Simulation summary

A (010) film of Pd6AuZn2 (about 11 Å thick ({001} on the underlying tetragonal axes), with Ni for the outermost Pd) was studied in HISS, where its net moment equals 0.33 μB/atom. In the lab, TiSe2 (1T, normal state (1x1x1), P-3m1) shows a band gap of 0.08 eV (300 K, ARPES). TiSe2 (titanium(IV) selenide) [R-3m] was studied in optB88-vdW, where its calculated band gap equals 0.00 eV.